Calculated properties

Ta2MoCo (space group P4/mmm) by vdW-DF-C09 → density of states within about 0.2 eV of the Fermi energy 0.815 states/eV per atom, average vF 3.373 10⁵ m/s
GeS₂O₈ (space group C2/m), chlorine on the oxygen site (Cl_O) (site 3 of 3), 1-in-24 replacement by optPBE-vdW → total spin magnetic moment of the cell 1 μB, maximum spin magnetic moment on a single atom 0.361 μB
W2Mo3S2Se8 (space group Cm), sheet, 1 layer by optB88-vdW (remark: doubtful: it includes the strain energy of another functional's geometry) → formation energy -0.58 eV atom⁻¹
LiCu3TiTe4 (space group P-43m) by HSE06 → theoretical band gap Eg 1.79 eV; vs observed: band gap 1.34 eV (powder, diffuse reflectance)
KNa₂Ag₃P₂ (space group R-3m), lead on the silver site (Pb_Ag), 1-in-12 replacement by r²SCAN → unit-cell edge length c 19.79 angstrom, average distance from the dopant site to its 2 nearest neighbors 2.792 angstrom, per-atom volume change ΔV/V0 2.830 %
BaNi₃ (space group P6₃/mmc), yttrium on the barium site (Y_Ba), 1-in-8 replacement by PBEsol → density of states within about 0.4 eV of the Fermi energy 1.125 states/eV per atom
La2YSb2 (space group P4/mbm) by PBEsol (remark: without LO-TO splitting) → maximum zone-center phonon frequency (no LO-TO splitting) 158 cm^-1
Sr4Pb4SiGe3 (space group Pm) by r²SCAN → average nearest-neighbor distance around Si (CN = 9) 3.241 angstrom, average nearest-neighbor distance around Ge (CN = 9) 3.261 angstrom
Ba₂Zr₃O₈ (space group C2/m), (110)-oriented surface, d_slab = 5.7 Å by SG4 → electron affinity 1.37 eV
α-V2O5 (space group Pmmn), (100) surface, 3.5 Å film by r²SCAN+D3(BJ) → ionization energy 7.88 eV
TaMo₃ (space group P4/nmm), (001)-oriented surface, d_slab = 12.7 Å by HSE06 → theoretical band gap Eg 0.00 eV
Ti3WIr2 (space group P4/mmm), (110) surface, 8.8 Å film by optPBE-vdW → workfunction 4.58 eV
Ba₂Pb₂TaNb₃O₁₂ (space group I4mm) by r²SCAN → formation energy -2.70 eV atom⁻¹
NbMoSi (space group P-62m), (10-10)-oriented surface, d_slab = 17.9 Å by PET-OMat-S (machine-learned potential) → surface energy γ 2.49 J/m2
ditantalum boride (Ta₂B) (space group I4/mcm) by r²SCAN → cell volume per atom 13.6 Å³/atom; vs observed: volume 13.56 Å³/atom (diffraction)
K₂BaSnI₆ (space group R3), calcium on the potassium site (Ca_K) (site 1 of 2), 1-in-6 replacement by HSE06 (remark: doubtful: it includes the strain energy of another functional's geometry) → substitution energy 0.24 eV
D024 TiPt3 (space group P63/mmc), Ag substituting for Ti (site 1 of 2), 1 in 8 by HSE06 → density of states within about 0.4 eV of the Fermi energy 0.402 states/eV per atom
CaMg₃Cu₃ (space group P6₃/m), (0001)-oriented surface, d_slab = 8.4 Å by HSE06 → workfunction 3.47 eV
Ge (space group P43212), (100) surface, 8.9 Å film, hydrogen-capped by LAK → theoretical band gap Eg 1.64 eV
Fe3As (space group P63/mmc) by PBEsol → c13 93.09 GPa, c33 250.5 GPa, c44 22.54 GPa, maximum spin magnetic moment on a single atom 2.015 μB, ν_VRH 0.373, longitudinal sound velocity vl (polycrystalline) 4.808 km s⁻¹
Ni₂CuSn (space group P4/mmm), neutral nickel vacancy (V_Ni), 32-atom supercell, referenced to the pure elements by PBEsol → formation energy E_f 0.88 eV
gamma-lead tetragermanate by revM11 → theoretical largest gap near EF 10.12 eV, theoretical energy of the lowest unoccupied state relative to the highest occupied state 10.12 eV
Na₂LiCoH₆ (space group P-3m1) by MACE-MPA-0 (machine-learned potential) → formation energy -0.33 eV atom⁻¹
YIrSn (space group Pnma), (001)-oriented surface, d_slab = 11.9 Å by HSE12s → workfunction 3.37 eV
HfWRuC (space group P-6m2), molybdenum on the tungsten site (Mo_W), 1-in-8 replacement by OFR2 (remark: doubtful: it includes the strain energy of another functional's geometry) → substitution energy -0.04 eV
ScNi2Al (space group Fm-3m), (110) surface, 8.5 Å film by optB86b-vdW (remark: doubtful: it includes the strain energy of another functional's geometry) → surface energy γ 1.73 J/m2
Mg₃Zn₂Sn (space group P4/mmm) by r²SCAN+rVV10 (remark: doubtful) → density of states within about 0.4 eV of the Fermi energy 0.287 states/eV per atom
SrPd12 (space group Immm), neutral Pd vacancy (site 1 of 3), 26-atom cell, Pd-rich by PET-OMAD-S (machine-learned potential) → formation energy E_f 1.37 eV
Cs₂AgCuBrCl₅ (space group Fmm2) by r²SCAN → alloy formation enthalpy from the I4/mmm parent compounds Cs₂AgCuBr₆ and Cs₂AgCuCl₆ -1.035 meV atom⁻¹
α-GeTe (space group R3m), Nb substituting for Ge, 1 in 27 by PBEsol → substitution energy 1.04 eV
Sr₄IrO₆ (space group R-3c), phosphorus on the oxygen site (P_O), 1-in-24 replacement by SevenNet-0 (machine-learned potential) → substitution energy 4.37 eV
Sr₂MnCu₃As₄ (space group P-4m2), phosphorus on the arsenic site (P_As) (site 2 of 3), 1-in-16 replacement by r²SCAN (remark: not the ground state) → substitution energy 0.00 eV